DFT results

compound; symmetry; system; functional; remark; result; lab value
BiSbSe2Te; R3m; -; PBE+D3(BJ); -; "a 4.170 Å; unit-cell parameter c 28.79 Å"; a = 4.16, c = 29.41 Å (powder XRD of crushed crystals)
Al5Ni2PtRu2; P4/mmm; -; DFT-PBEsol; -; K0 194 GPa; -
GeSi5W3; Fmm2; -; MACE-MPA-0 (machine-learned potential); -; frequency of the lowest Γ-point optical mode (negative values denote imaginary frequencies) 119.7 1/cm; -
LiPO2H2; C2/m; sheet, 1 layer; HSE06@PBE; -; calculated lowest direct band-gap energy E_dir 6.811 eV; -
InAlO3; R3c; -; MACE-MPA-0 (machine-learned potential); -; V/N 10.6 Å³ per atom; -
titanium trisulfide (TiS3); P21/m; P(S) defect (site 2 of 3), sublattice concentration 1/24; PET-MAD-S 1.6+D3(BJ) (machine-learned potential); -; substitution energy E_sub 2.07 eV; -
Hf3S5Se3Zr; Pm; -; DFT (LDA); -; CBM effective mass 0.44 m₀; -
CaHCl; P63/mmc; (11-20) surface, 3.8 Å film; PBE+D3(BJ); -; conduction band minimum below the vacuum level 2.51 eV; -
N3TaW2; Amm2; -1.5% biaxial strain in the (100) plane (hexagonal {0001}); DFT-PBE; -; electronic density of states near the Fermi level (within about 0.4 eV) 0.422 states/eV per atom; -
ordered SnS1.75Se0.25; P1; Te(S) defect (site 4 of 7), sublattice concentration 1/14; r2SCAN+D3(BJ); doubtful: it includes the strain energy of another functional's geometry; substitution energy E_sub 0.95 eV; -
Au2Br3Cl3Cs2 (110) surface; Fmm2; thickness t = 8.0 Å; DFT-PBE; -; extent of the slab's atomic coordinates along the surface normal 6.984 Å; -
C2N2Nb3Zr; P3m1; -; PET-OMat-S (machine-learned potential); -; E_form -0.91 eV per atom; -
ordered Zr0.5Ti0.5Si (010) surface; P21/m; thickness t = 5.5 Å; PET-MAD-S 1.6 (machine-learned potential); -; surface energy σ 1.97 J/m²; -
BeZn3S3Se; R3m; (11-20) surface, 5.6 Å film; DFT (LDA); -; IP 6.14 eV; -
Al2In3N6Sc; P3m1; Vac(N)^{×} defect (site 2 of 6), pure-element reservoirs, 36-atom supercell; DFT-PBE; doubtful: it includes the strain energy of another functional's geometry; defect formation enthalpy ΔHf 1.76 eV; -
MoP2; C2/m; (100) surface, 14.7 Å film; DFT-PBE; -; calculated band gap 0.00 eV; bulk MoP2 (orthorhombic Cmc21): band gap = 0 eV (metallic, no gap)
arsenic triiodide (AsI3); R-3; -; PBE+D3(BJ); -; "D_calc 5.224 g/cc; mean distance to the closest neighbouring atom 2.828 Å; a 7.081 Å; unit-cell parameter c 20.01 Å; average bond length from As to its 6 closest atoms 2.869 Å"; density = 4.73 g/cm³ (hexagonal, 298 K), a = 7.19, c = 21.38 Å (DO5)
Cd2GeO6Sn; R3; In(Ge) defect, sublattice concentration 1/4; SevenNet-l3i5 (machine-learned potential); -; substitution energy E_sub 1.26 eV; -
PZT 50/50 (Pb2ZrTiO6); Amm2; (010) surface, thickness t = 8.0 Å; DFT (LDA); -; calculated band gap 2.65 eV; -
Ge5MgMn6Sn; P-6m2; -; DFT-r2SCAN; -; "D_calc 7.111 g/cc; mean distance to the closest neighbouring atom 2.576 Å; a 5.182 Å; unit-cell parameter c 8.391 Å; average bond length from Sn to its 6 closest atoms 2.643 Å; average bond length from Ge to its 6 closest atoms 2.608 Å"; -
InGaP2; Pmn21; Sn substituting for Ga, under -2.25% of biaxial strain in the (001) plane, 1 in 8; DFT-PBE; -; "calculated widest band gap in the vicinity of the Fermi level 0.645 eV; calculated energy gap between occupied and unoccupied states 0.000 eV"; undoped Ga0.5In0.5P (alloy, F-43m): band gap = 1.9 eV (298 K, direct, random alloy (disordered Ga/In))
AuCuSn2 (10-10) surface; P-3m1; thickness t = 7.3 Å; DFT-PBEsol; -; surface energy σ 0.86 J/m²; -
silica (SiO2); I41/amd; (100) surface, thickness t = 7.0 Å; DFT-PBEsol; -; surface energy σ 1.29 J/m²; SiO2 (phase not stated): mean surface energy = 0.3 J/m²
CoGeNiSi; Pmn21; -; PW91; -; electronic density of states near the Fermi level (within about 0.2 eV) 0.388 states/eV per atom; -
antimony telluride (Sb2Te3); Pnma; -; PBE0@PBE; doubtful; calculated band gap 1.26 eV; Sb2Te3 (tetradymite, R-3m): band gap = 0.3 eV (298 K)
La4N2S3 (100) surface; Pnnm; thickness t = 13.6 Å; DFT-PBE; doubtful: the cells may differ in a second way, such as a distortion that only some of them made, so their differences needn't come from the stated change; calculated band gap 0.43 eV; -
MoS6W2; Cm; 2D form, 3L; GLLB-SC; -; calculated band gap 1.63 eV; -
CrGe3La; P63/mmc; -; SevenNet-0 (machine-learned potential); -; E_form -0.49 eV per atom; -
ordered Hf0.75Zr0.25O2; I-42m; Vac(O)^{×} defect (10-fold site), supercell of 24 atoms; HSE06@PBE; -; "calculated widest band gap in the vicinity of the Fermi level 3.526 eV; calculated energy gap between occupied and unoccupied states 2.083 eV"; -
Al2Se2Te2Zn; C2; Si(Al) defect (site 1 of 2), doped with 25% silicon; DFT-PBEsol; -; "a 8.202 Å; unit-cell edge length b 11.10 Å; unit-cell parameter c 5.833 Å; mean distance between the dopant and its 4 nearest neighbours 2.541 Å; volumetric strain based on volume per atom 0.049 %"; -
CHfNZr; P4/mmm; Vac(Zr)^{×} defect, supercell of 32 atoms; optB86b-vdW; -; electronic density of states near the Fermi level (within about 0.4 eV) 0.230 states/eV per atom; -
magnesium metavanadate (MgV2O6); C2/m; Va(O)^{×} defect (3-fold site), pure-element reservoirs, 27-atom supercell; DFT-PBEsol; doubtful: it includes the strain energy of another functional's geometry; defect formation enthalpy ΔHf 4.69 eV; -